DFT results

Crystal	Symmetry	System	Functional	Mean atomic volume [Å³/atom]	experimental value
rutile-type CaBr2	P42/mnm	at 1 GPa	MACE-MPA-0 (machine-learned potential)	33.3	CaBr2 (Pnnm) at ambient pressure: volume 32.74 Å³/atom (diffraction)
ordered AlAs₀.₅Sb₀.₅	P3m1	-1% uniaxial strain parallel to [11̄00]	PET-OMAD-S+D3(BJ) (machine-learned potential)	25.0	-